According to r²SCAN, tetragonal Ag4TiTe4 (space group I-42m) has a volume of 29 Å³/atom. At the GFN1-xTB (tight binding) level, Pb5SnTe6 (space group C2/m) (+2.25% biaxial strain in the (100) plane) shows a volume of 30 Å³/atom. At the r²SCAN level, triclinic Ba2Ga2Al2Se3S5 (space group P1) shows a mean distance from Se to its 2 nearest neighbours of 2.406 Å. According to GGA-PBEsol, trigonal InAl5As3Sb3 (space group P3m1) has an elastic constant C13 of 32.27 GPa, an elastic constant C33 of 114.3 GPa, an elastic constant C44 of 27.51 GPa, a Poisson's ratio (Hill average) of 0.275, a Vickers hardness (empirical estimate) of 4.704 GPa and a longitudinal speed of sound in a polycrystal of 4.810 km/s. At the r²SCAN level, Rb2TaF4 (space group Fmmm) (remark: doubtful: the cells may differ in a second way, such as a distortion that only some of them made, so their differences needn't come from the stated change) shows a highest zone-centre vibration of the computed cell of 448.2 cm⁻¹. According to GGA-PBEsol, orthorhombic ScPdIn (space group Cmcm) has a lowest optical phonon at the zone centre (negative if imaginary) of -37.41 cm⁻¹. According to GGA-PBEsol, trigonal Ge5Si2C (space group P3m1) (remark: without LO-TO splitting) has a highest zone-center phonon frequency of 729 cm-1. At the r²SCAN level, Ga2PAs (space group R-3m) (remark: without LO-TO splitting) shows a highest zone-center phonon frequency of 379 cm-1. According to BEEF-vdW, AgCuTlInTe4 (space group I-4) has a shear modulus (Hill average) of 12.50 GPa, a Young's modulus (Hill average) of 33.27 GPa, an elastic constant C11 of 43.29 GPa, an elastic constant C12 of 27.27 GPa, an elastic constant C13 of 27.84 GPa and an elastic constant C33 of 41.88 GPa. At the r²SCAN level, cubic Ba2ScSbO6 (space group Fm-3m) (biaxially strained by +1.5% in the (001) plane) shows a volume of 14 Å³/atom. According to r²SCAN, Ca2MgNBi (space group P4/mmm) (on the lattice of Ca2MgNSb) (remark: without LO-TO splitting) has a highest zone-center phonon frequency of 442 cm-1. At the r²SCAN level, ZrTi3C2S2 (space group P3m1) shows a resistivity from phonons at 300 K (in the basal plane) of 15.51 μΩ cm, a resistivity from phonons at 300 K (along c) of 28.21 μΩ cm, an electron-phonon coupling constant λ of 0.112 and an electrons' mean free path at 300 K of 18.81 nm. According to GGA-PBEsol, tetragonal Y2CuGa (space group P4/mmm) (remark: without LO-TO splitting) has a highest zone-center phonon frequency of 161 cm-1. According to HISS, tetragonal Mg3Zn3Y4Mn2 (space group I4/mmm) has a theoretical band gap of 0.0 eV. According to r2SCAN+rVV10, tetragonal KAlSe2 (space group I-42d) has a volume of 28 Å³/atom. According to r²SCAN, Ta5Pd2 (space group I4/mmm) has a volume of 17 Å³/atom. According to r²SCAN, ilmenite-type zinc metagermanate (biaxially strained by +2.4% in the (0001) plane) (remark: without LO-TO splitting) has a highest zone-center phonon frequency of 681 cm-1. At the WC level, hexagonal Nb2Ge (space group P-62m) (remark: doubtful: it includes the strain energy of another functional's geometry) shows a formation energy of -0.4 eV/atom. According to r²SCAN, Ge3P4 (space group Fd-3m) has a density of states within about 0.4 eV of the Fermi level of 0.456 states/eV per atom. At the GGA-PBEsol level, orthorhombic W2NiB2 (space group Immm) shows a density of states within about 0.2 eV of the Fermi level of 0.302 states/eV per atom, a shear modulus (Hill average) of 208.2 GPa, a Young's modulus (Hill average) of 521.0 GPa, a Poisson's ratio (Hill average) of 0.251, a longitudinal speed of sound in a polycrystal of 6.543 km/s and a transverse speed of sound in a polycrystal of 3.773 km/s. Experimentally, In0.5Al0.5P (zincblende random alloy, F-43m) has a smallest direct gap of 2.6 eV (film, low-temperature optical absorption). At the GW (G₀W₀@r2SCAN) level, InAlP2 (space group P-4m2) (+3% biaxial strain in the (001) plane, other dimensions held) shows a theoretical smallest direct gap of 2.315 eV. According to r²SCAN, cubic TiPd7 (space group Fm-3m) has a formation energy of -0.3 eV/atom. According to r²SCAN, monoclinic MgZn4S3Te2 (space group Cm) has a volume of 24 Å³/atom. According to SevenNet-0 (machine-learned potential), cubic Lu4NO3 (space group Pm-3m) (remark: without LO-TO splitting) has a highest zone-center phonon frequency of 346 cm-1. According to TPSSh, Ca2SnPtO6 (space group C2/m) has a theoretical band gap of 2.6 eV. At the evGW0@r2SCAN level, trigonal AlSiCN (space group P3m1) (at 4 GPa) shows a theoretical smallest direct gap of 6.197 eV. According to r²SCAN, cubic MnZrF6 (space group Fm-3m) (-1% biaxial strain in the (001) plane) has a net magnetic moment of 0.6 μB/atom. According to LC-ωPBE, Cd3HgZn2Te6 (space group P3m1) has a theoretical band gap of 5.7 eV. According to r2SCAN+D3(BJ)-ATM, monoclinic InGa2BSb3P (space group Cm) (biaxially strained by -1% in the (010) plane) has a volume of 25 Å³/atom. According to r²SCAN, GaAl3P3As (space group Pmm2) has a bulk modulus of 86 GPa. At the r²SCAN level, RbCaCO3F (space group P-6m2) shows a lowest optical phonon at the zone centre (negative if imaginary) of 66.40 cm⁻¹, a mean electronic relative permittivity of 2.392, a long-wavelength refractive index (mean over directions) of 1.546 and a birefringence (extraordinary less ordinary index) of -0.112. At the HISS+SOC level, trigonal In3GaP4 (space group P3m1) shows a volume of 24 Å³/atom.